DFT results

the study of doping limits (r²SCAN, against HSE06's band edges) gives Cu<sub>5</sub>Ga<sub>9</sub>Se<sub>16</sub> in P-4m2, no. 115 a p-type doping limit above the valence-band top of -0.01 eV and a n-type doping limit below the conduction-band bottom of 0.483 eV.
When Zn3V2O8 (Cmce) is measured, the bulk modulus is 115 GPa (powder, high-pressure XRD to 15 GPa). r²SCAN+D4 predicts that Zn<sub>3</sub>V<sub>2</sub>O<sub>8</sub> in Cmce, no. 64 has a bulk modulus of 133 GPa.